Simulation summary

In3GaTe2Se2 (space group P3m1), -1.5% uniaxial strain along [1-100] by r2SCAN+rVV10 → energy difference ΔE with respect to the unstrained lattice 1.329 meV atom⁻¹, uniaxial stress (tension positive) -0.910 GPa
tetragonal Hf3TiCN3 (space group No. 99) by DFT-r2SCAN → V/N 11.3 Å³/atom
YBiH2O4 (space group Pm) by DFT-HSE06 → calculated band gap 3.79 eV
cubic Rb2NaNiF6 (space group No. 225) by PBE+U → formation energy from the elements -2.67 eV/atom
cubic BaTiO3 (space group Pm-3m), -2% biaxial strain in the (111) plane by DFT-PBE → lattice parameter a 3.994 angstrom, crystal density 6.081 g/cm^3, average distance from each atom to its closest neighbor 2.157 angstrom, shortest Ba–neighbor distance in the first coordination shell 2.795 angstrom, maximum distance from Ba to its first-shell neighbors 2.853 angstrom, ε_zz (z normal to the (111) plane) 1.064 % [observed: unstrained BaTiO3 (cubic perovskite, Pm-3m): a = 4.012 Å (cubic phase, stable above 393 K), density = 6 g/cm³ (approximate)]
Bi3SbS3Te3, two-dimensional structure, biaxial strain ε_∥ = -1% by HSE06@PBE (remark: doubtful) → valence band maximum below the vacuum level 5.94 eV
tetragonal ZnZr2 (space group No. 139) by DFT (LDA) (remark: without LO-TO splitting) → highest-frequency Γ mode without LO–TO splitting 199 cm⁻¹
TiSi2C3 (space group P3m1) by GW (G0W0@PBE) → calculated min. direct gap 1.903 eV
Sb2Se3, two-dimensional structure, +4% uniaxial strain along the shortest lattice vector by DFT-PBEsol → valence band maximum below the vacuum level 5.31 eV
tetragonal ErFe9Si4 (space group No. 140) by DFT-PBE → lattice parameter a 7.704 angstrom, c lattice constant 11.53 angstrom
T2-MgAl2C2 (space group P-3m1), +2.4% biaxial strain in the (0001) plane by DFT-PBEsol → hole effective mass (harmonic mean over directions) 0.628 m0, energy difference ΔE with respect to the unstrained lattice 15.59 meV atom⁻¹, average in-plane stress (tensile positive) 8.766 GPa
ScV2Ru5B2 (space group Cmmm) by DFT-PBE → V/N 12.7 Å³/atom
CsInSe3 (space group P21/c) by DFT-PBE → m_e* 0.46 m0
cubic Hg2Nb2O7 (space group No. 227), (001)-plane biaxial strain: -0.5% by DFT-PBE → calculated min. direct gap 1.091 eV
orthorhombic Na2ZnGe (space group No. 63) by DFT-PBE → lattice parameter a 9.244 angstrom, unit-cell parameter b 7.439 angstrom, c lattice constant 5.522 angstrom, crystal density 3.218 g/cm^3, average distance from each atom to its closest neighbor 2.799 angstrom [observed: a = 9.192, b = 7.42, c = 5.5 Å (167 K, diffraction, on the paper's own axes)]
orthorhombic CoNi2RhAl4 (space group No. 74) by DFT (LDA) → net magnetic moment μ 0.02 μ_B/atom